BaCuN (C2/c): theory against experiment

### Volume
| source | value | notes |
|---|---|---|
| DFT-PBE | 21.04 Å³/atom | calculated |
| DFT (r2SCAN) | 20.65 Å³/atom | calculated |
| DFT-PBEsol | 19.95 Å³/atom | calculated |
| PET-OMat-S (machine-learned potential) | 21.25 Å³/atom | calculated |
| r2SCAN+rVV10 | 20.29 Å³/atom | calculated |
| lab | 20.67 Å³/atom | diffraction |